DFT results

When KIBr2 (space group R-3m, rhombohedral) is calculated with LDA (remark: without LO-TO splitting), the highest optical phonon frequency at Γ is 171 cm^-1. When BaPd2Sn2 (space group C2/m, monoclinic) is calculated with r2SCAN (remark: without LO-TO splitting), the highest optical phonon frequency at Γ is 178 cm^-1. We ran r2SCAN on PbGe3Si8 (space group P3m1, trigonal) (remark: without LO-TO splitting) and found that its highest optical phonon frequency at Γ is 477 cm^-1. When CdO (space group P3m1) is calculated with r2SCAN (remark: without LO-TO splitting), the highest optical phonon frequency at Γ is 458 cm^-1. When CdO (rocksalt, Fm-3m) is measured, the highest zone-centre phonon is 262 cm⁻¹ (infrared measurements).